Pd3Pb (Pm-3m): theory against experiment

### Volume
| source | value | notes |
|---|---|---|
| lab | 16.16 Å³/atom | diffraction |
| optB88-vdW | 17.36 Å³/atom | calculated |
| LDA | 16.01 Å³/atom | calculated |
| PBEsol | 16.45 Å³/atom | calculated |
| PBE+D3 | 16.63 Å³/atom | calculated |
| rVV10 | 17.88 Å³/atom | calculated |
| r²SCAN | 16.87 Å³/atom | calculated |
| revPBE | 17.74 Å³/atom | calculated |
| EAM (force field) | 18.18 Å³/atom | calculated |
| vdW-DF3-opt2 | 16.91 Å³/atom | calculated |
| rev-vdW-DF2 | 16.98 Å³/atom | calculated |
| PBE | 17.37 Å³/atom | calculated |
| BEEF-vdW | 17.94 Å³/atom | calculated |
| r²SCAN+D3 | 16.55 Å³/atom | calculated |
| PBE0 | 16.8 Å³/atom | calculated |

### Formation energy
| source | value | notes |
|---|---|---|
| lab | -118 kJ/mol, or -0.307 eV per atom | formation enthalpy, give or take 0.032, by direct synthesis calorimetry |
| lab | -118.4 kJ/mol, or -0.3068 eV/atom | formation enthalpy, high-temperature direct synthesis calorimetry |
| PBE0 | -0.484 eV/atom | calculated |
| PBE | -0.284 eV/atom | calculated |
| optB86b-vdW | -0.288 eV/atom | calculated |
| PBE+D3 | -0.311 eV/atom | calculated |
| r²SCAN0 | -0.49 eV/atom | calculated |
| r²SCAN | -0.317 eV/atom | calculated |
| r²SCAN+rVV10 | -0.331 eV/atom | calculated |
| HSE06 | -0.45 eV/atom | calculated |
| r²SCAN, corrected for spin-orbit coupling | -0.293 eV/atom | calculated |
| PBEsol | -0.304 eV/atom | calculated |
| HSEsol | -0.466 eV/atom | calculated |
| r²SCAN-L | -0.294 eV/atom | calculated |
| LDA | -0.307 eV/atom | calculated |
| MS2 | -0.313 eV/atom | calculated |

### Density
| source | value | notes |
|---|---|---|
| lab | 13.32 g/cm³ | synthetic |
| PBE | 12.58 g/cm³ | calculated |
| r²SCAN | 12.95 g/cm³ | calculated |
| r²SCAN+rVV10 | 13.16 g/cm³ | calculated |
| LDA | 13.6 g/cm³ | calculated |
| PBEsol | 13.29 g/cm³ | calculated |